Computed values

NiAs-type AuSn was studied in MACE-MPA-0 (a learned potential that was trained on PBE), at its own relaxed structure and not DFT's, where its heat of formation equals -0.18 eV atom⁻¹. As measured, it has a formation enthalpy of -30.5 kJ/mol (hexagonal, 298 K). L21 Mn<sub>2</sub>VAl was studied in PET-OMATPES (a learned potential that was trained on r²SCAN), at its own relaxed structure and not DFT's, where its heat of formation equals -0.44 eV atom⁻¹. Within HSE06, Cs<sub>2</sub>AgVS<sub>4</sub> (Fddd, #70) is found to have a heat of formation of -1.10 eV atom⁻¹. bowieite (rhodium(III) sulfide) was studied in HSEsol, where its heat of formation equals -0.80 eV atom⁻¹. Experimentally, it has a formation enthalpy of -262.8 kJ/mol (298 K). Within PBEsol, CaC2-type lutetium dicarbide (I4/mmm, #139) is found to have a heat of formation of -0.17 eV atom⁻¹. Experimentally, it has a formation enthalpy of -117 kJ/mol, or -0.404 eV/atom (298 K). Within PBE, pyrite-type silicon diphosphide (Pa-3, #205) is found to have a heat of formation of -0.14 eV atom⁻¹. Within r²SCANh, alpha-lithium iodate is found to have a heat of formation of -0.97 eV atom⁻¹. In experiments on it, the formation enthalpy is -120.31 kcal/mol, or -1.0434 eV/atom (298 K). Within rev-vdW-DF2, TiFe (Pm-3m) is found to have a heat of formation of -0.47 eV atom⁻¹. Experiment gives TiFe (Pm-3m) a formation enthalpy of -45 kJ/mol (298 K, solution calorimetry in liquid Al).